First-principles data

According to TASK, AgPdBr6 (space group C2/m, No. 12) (+0.5% isotropic strain within the (001) plane) has a density of states within about 0.2 eV of the Fermi energy of 0.348 states/eV per atom. According to SevenNet-0 (machine-learned potential), Ti2Ru3IrCo2 (space group Pmm2) (remark: doubtful: it relaxed to a cell whose proportions differ from the given one's by over 8%) has a compression modulus of 213 GPa. According to r²SCAN, HfTiFe4 (space group P-3m1) (remark: doubtful: two programs disagree under PBEsol) has a net magnetization of 1.2 μB/atom. According to GGA-PBEsol, AlRbSbH (space group P63mc, No. 186) has a volume of 27 A^3/atom. According to HSE03, WMnC2 (space group P63/mmc, No. 194) (cell parameters taken from MnWN2) has a max. atomic spin moment ms of 3.007 Bohr magnetons. According to optB86b-vdW, Pt3CoLa2Ge4 (space group P-4m2, No. 115) (spin polarization neglected) has a density of states within about 0.4 eV of the Fermi energy of 0.640 states/eV per atom. At the GGA-PBEsol level, CdSc2Zr (space group P4/mmm) shows a density of states within about 0.2 eV of the Fermi energy of 1.050 states/eV per atom and an average vF of 2.412 10⁵ m/s. According to PBE0, PbRb2Br4 (space group C2/m, No. 12) has a calculated direct band gap of 4.573 eV. At the r²SCAN level, W3Ru4Ti (space group I4/mmm) (on the lattice of Nb3Ru4Ti) shows a compression modulus of 240 GPa. According to DD-r2SCANH, tetragonal silicon(IV) sulfide (space group I-42d, No. 122) has a calculated direct band gap of 5.080 eV. At the HSE06 level, Zn3Sn3SeTe5 (space group P2/m, No. 10) (cell parameters taken from Pb3Zn3SeTe5) shows a calculated electronic band gap of 0.0 eV. At the LDA level, FeMnGe2 (space group P4/mmm, No. 123) (cell parameters taken from MnFeSi2) shows a density of states within about 0.2 eV of the Fermi energy of 0.849 states/eV per atom, an average vF of 3.027 10⁵ m/s, a degree of spin polarisation around EF of -10.71 % and a max. atomic spin moment ms of 0.212 Bohr magnetons. At the HSE06+BSE level, AlGa4Y2BN8 (space group Amm2, No. 38) shows a power reflection coefficient at 589 nm of 20.86 % and a real refractive index (589 nm) of 2.681. At the GGA-PBEsol level, NiSc5 (space group P63/mmc, No. 194) shows a density of states within about 0.4 eV of the Fermi energy of 1.682 states/eV per atom. At the r²SCAN level, Sn4Co6Pd (space group P3m1, No. 156) (remark: doubtful: it includes the strain energy of another functional's geometry) shows a heat of formation of 0.1 eV atom⁻¹. According to HSE06, In2O3 (diindium trioxide) (space group C2/m, No. 12) has a calculated direct band gap of 2.168 eV. Experimentally, In2O3 (bixbyite, Ia-3) has an optical gap of 3.71 eV. At the MS0 level, AgGaTe2 (silver gallium ditelluride) (space group I-42d, No. 122) (under an applied pressure of 2 GPa) shows a volume of 29 A^3/atom. Measurements on AgGaTe2 (I-42d) at ambient pressure find a volume of 29.51 Å³/atom (diffraction). According to mBJ, SnF4 (stannic fluoride) (space group C2/c, No. 15) (under an applied pressure of 1 GPa) has a calculated electronic band gap of 5.5 eV. At the r²SCAN level, Ga6FeGe2 (space group P-62m, No. 189) shows a heat of formation of 0.2 eV atom⁻¹. At the rVV10 level, C18H12N2Se2 (space group P-1) (at 2 GPa) shows a calculated electronic band gap of 0.0 eV. According to r²SCAN, Ni2TiLaGe2 (space group P-3m1, No. 164) (+3% isotropic strain within the (0001) plane) has a volume of 18 A^3/atom. According to PET-MAD-S 1.6+D3(BJ) (machine-learned potential), C10H6N4O4 (space group Fmmm, No. 69) (under an applied pressure of 1 GPa) has a volume of 9 A^3/atom. In the lab, C10H6N4O4 (Fmmm) at ambient pressure shows a volume of 9.86 Å³/atom (293 K, diffraction). At the r2SCAN+D3(BJ) level, 1T-silicon ditelluride shows a power reflection coefficient at 589 nm of 39.58 %, a real refractive index (589 nm) of 3.490, a 589 nm extinction coefficient of 1.717, a real refractive index (193 nm) of 1.362 and a 193 nm extinction coefficient of 2.224. According to GGA-PBEsol, Cu2SrSbF8 (space group P-1, No. 2) has a max. atomic spin moment ms of 0.410 Bohr magnetons. According to MS-B86bl, AlPd2Hf (space group P63/mmc, No. 194) has a density of states within about 0.2 eV of the Fermi energy of 0.528 states/eV per atom. At the GGA-PBEsol level, rhombohedral perovskite potassium metaniobate (-4.5% biaxial (11-20) strain at constant perpendicular cell length) (remark: doubtful) shows a harmonic mean of the directional hole effective masses of 1.370 m₀. According to HSE06, Mg3TeSe2 (space group Immm) (+2% biaxial strain in the (010) plane, other dimensions held) has an average electron effective mass of 0.26 m₀. At the r²SCAN level, Al4PtIr3 (space group R-3m, No. 166) shows a density of states within about 0.2 eV of the Fermi energy of 0.699 states/eV per atom. At the vdW-DF-C09 level, La2CuSn6 (space group Amm2) (+3% biaxial strain in the (001) plane) shows a calculated electronic band gap of 0.0 eV. At the PET-OMAD-S (machine-learned potential) level, VGe2 (vanadium digermanide) (space group Fddd, No. 70) shows a heat of formation of -0.3 eV atom⁻¹. According to r2SCAN+D4, ordered In0.75Al0.25P0.75As0.25 (space group P3m1, No. 156) has a calculated electronic band gap of 1.1 eV. According to r²SCAN, SrGeN2O8 (space group C2/m) has a ⟨d⟩ from the N site to its 4 NNs of 1.387 Å.